DFT (LDA) predicts that a free-standing 2D crystal of Bi₂SeTe₂ (remark: doubtful) has an electron affinity of 4.92 eV.
LAK predicts that WC-type NbN (under biaxial strain of -4.5% in the (0001) plane, other dimensions fixed) has a density of states within about 0.2 eV of the Fermi energy of 0.060 states/eV per atom, an E_strained − E_unstrained of 123.4 meV/atom and an average in-plane normal stress (+ tensile, − compressive) of -42.96 GPa.
MACE-MPA-0 (machine-learned potential) predicts that Ca₂HfSnO₆ (P4/mmm, no. 123) has an enthalpy of formation of -2.82 eV per atom.
DFT-PBEsol gives HfWN2 (P-3m1) a density of states within about 0.2 eV of the Fermi energy of 0.212 states/eV per atom and a mean magnitude of the group velocity on the Fermi surface of 4.347 10⁵ m/s.
DFT-PBEsol gives TiTaMo2 (Imm2) (+3% biaxial strain in the (100) plane) a longest Mo bond length in the first coordination shell of 2.807 Å and a lattice strain Δd/d_0 of the (100) planes of -2.233 %.
MACE-MPA-0 (machine-learned potential) predicts that BaPbP (P6̄m2, no. 187) has a minimum optical phonon frequency ω_min at the Γ point (imaginary modes negative) of -28.38 1/cm.
DFT-PBEsol predicts that InNbC2 (P63mc) (-4.5% biaxial strain in the (0001) plane, other dimensions held) has a harmonic average of the effective mass of holes over crystal directions of 0.830 mₑ, an E_strained − E_unstrained of 80.74 meV/atom and an average in-plane normal stress (+ tensile, − compressive) of -20.65 GPa.
PET-MAD-S 1.6 (machine-learned potential) predicts that lonsdaleite Si has a stiffness matrix element C44 of 45.97 GPa.
optB88-vdW predicts that Ti2MoIrSi4 (Pm) (-4.5% biaxial strain in the (001) plane) (remark: doubtful: the average over energy may be far from the value at the Fermi level itself, and can even change the other way) has a density of states within about 0.2 eV of the Fermi energy of 0.492 states/eV per atom.
DFT-PBEsol gives Ba₂HfTe₄ (I4/mmm, no. 139) (biaxial ε_∥ = +0.8%, (001) plane) (remark: doubtful) a density of states within about 0.2 eV of the Fermi energy of 0.104 states/eV per atom.
SevenNet-0+D3(BJ) (machine-learned potential) gives BaSrTi₂O₆ (Cm, no. 8) (uniaxially strained by -0.5% along [010]) an average volume per atom of 12.6 A^3/atom.
DFT-PBEsol gives Ni3Ga (Pm-3m) (remark: without LO-TO splitting) an ω_max(Γ) of 269 1/cm.
SevenNet-0 (machine-learned potential) gives SiSn (F4̄3m, no. 216) an average volume per atom of 27.7 A^3/atom.
DFT-PBEsol predicts that GeSi₂N₄ (P2₁/m, no. 11) (ε = +2% along [010], all other strain components zero) has a conduction-band effective mass of 0.41 mₑ.
MACE-MPA-0 (machine-learned potential) predicts that CoNi3SiV3 (Pm) has an average volume per atom of 11.6 A^3/atom.
DFT-PBE predicts that CoAuIn₂ (Cmmm, no. 65) (biaxial ε_∥ = +1%, (100) plane) (remark: doubtful) has a largest local magnetic moment (spin contribution) of 1.288 μ_B.
EAM (force field) gives TiCu (P4/nmm) (-1.5% biaxial strain in the (001) plane) an average volume per atom of 14.7 A^3/atom. When unstrained TiCu (P4/nmm) is measured, the volume is 14.22 Å³/atom (diffraction).
DFT-PBEsol gives MgZnTe2 (P3m1) an average volume per atom of 30.6 A^3/atom.
rVV10 gives Cd4SSeTe2 (Pmm2) a theoretical density of 6.271 g/cc, a mean nearest-neighbour (NN) spacing of 2.760 Å, an a-axis lattice constant of 4.313 Å, a lattice parameter b of 11.37 Å, a c of 4.405 Å and a mean radius of the first coordination shell around the cadmium site of 2.803 Å.
DFT-r2SCAN gives TaHfC₂ (P4/mmm, no. 123) an enthalpy of formation of -0.97 eV per atom.
rev-vdW-DF2 gives wurtzite AlAs an average volume per atom of 23.5 A^3/atom. Experiment gives AlAs (F-43m) a volume of 22.67 Å³/atom (diffraction).
DFT-PBEsol predicts that Ba3Zr2NbO9 (P4/mmm) has a theoretical electronic band gap of 0.00 eV.
PBE+U predicts that V₂SeO₄F₂ (Imma, no. 74) has a largest local magnetic moment (spin contribution) of 1.900 μ_B.
DFT-PBEsol predicts that Sc₂AlGaN₄ (Pmmm, no. 47) has a harmonic average of the effective mass of holes over crystal directions of 0.278 mₑ, a Voigt–Reuss–Hill shear modulus of 155.4 GPa, a polycrystalline Young's modulus (Hill) of 376.7 GPa, a ν_VRH of 0.212 and a longitudinal wave speed c_L in a polycrystal of 9.281 km/s.
PBE+U predicts that Pb₂MnTeO₆ (I4/mmm, no. 139) has a largest local magnetic moment (spin contribution) of 4.560 μ_B.
GFN1-xTB (tight binding) gives ZrSi₅N₈ (I4̄, no. 82) (under biaxial strain of +1.5% in the (001) plane, other dimensions fixed) (remark: doubtful) a harmonic average of the effective mass of holes over crystal directions of 3.206 mₑ.
DFT-PBEsol predicts that InAlSb₂ (Cm, no. 8) (uniaxially strained by +2% along [010]) has an average volume per atom of 25.4 A^3/atom.
DFT-PBEsol predicts that VNbS4 (P21/c) has an average volume per atom of 17.3 A^3/atom.
MACE-MPA-0 (machine-learned potential) gives Mg2Zn2S3Se (P3m1) (+1.6% biaxial strain in the (10-10) plane) an E_strained − E_unstrained of 3.495 meV/atom and an average in-plane normal stress (+ tensile, − compressive) of 1.524 GPa.
HSEsol gives Pb2SnTiO6 (P4mm) (+1% biaxial strain in the (001) plane) a theoretical electronic band gap of 3.44 eV.
SCAN predicts that Cu₃PBi (Pmm2, no. 25) has a density of states within about 0.2 eV of the Fermi energy of 0.357 states/eV per atom.
DFT-PBE predicts that PbCaSn₂O₆ (P4/mmm, no. 123) has a theoretical min. direct gap of 2.174 eV.